Calculated properties

## HgCd2SSe2 (Cm)
r2SCAN+D3(BJ) results
volume: 27.4 Å³ per atom

## In<sub>6</sub>Ir (P4/mmm, no. 123), external pressure of 1 GPa
r2SCAN meta-GGA results
volume: 23.7 Å³ per atom

## SnPbS<sub>2</sub> (Pmmn, no. 59)
DFT (PBEsol) results
volume: 24.6 Å³ per atom

## Ga<sub>2</sub>TiZn (P4/mmm, no. 123)
DFT (PBEsol) results
volume: 14.6 Å³ per atom

## Sn<sub>2</sub>Pt<sub>2</sub>La (I4/mmm, no. 139)
DFT (PBEsol) results
volume: 22.3 Å³ per atom

## Au<sub>3</sub>Ti (I4/mmm, no. 139)
EAM (force field) results
remark: doubtful: it relaxed to a cell whose proportions differ from the given one's by over 8%
volume: 17.5 Å³ per atom

## Cd<sub>3</sub>MgS<sub>2</sub>Se<sub>2</sub> (R3m, no. 160), biaxial ε<sub>∥</sub> = -2%, (0001) plane
r2SCAN+SOC results
volume: 20.5 Å³ per atom

## AlLaGe (P6/mmm, no. 191)
r2SCAN meta-GGA results
volume: 24.6 Å³ per atom
observed: AlLaGe (I41md): volume = 23.23 Å³/atom (diffraction)

## Zn3S2Te (R3m)
DFT (PBEsol) results
volume: 22.0 Å³ per atom

## BiIn<sub>4</sub>Sb<sub>2</sub>Se (I-42m, no. 121)
SevenNet-0 (machine-learned potential) results
volume: 36.9 Å³ per atom

## Zn<sub>2</sub>In<sub>2</sub>MgSr (P-3m1, no. 164)
r2SCAN+rVV10 results
volume: 23.3 Å³ per atom

## ZnAu<sub>2</sub>Sc (Fm-3m, no. 225)
DFT (PBEsol) results
volume: 17.0 Å³ per atom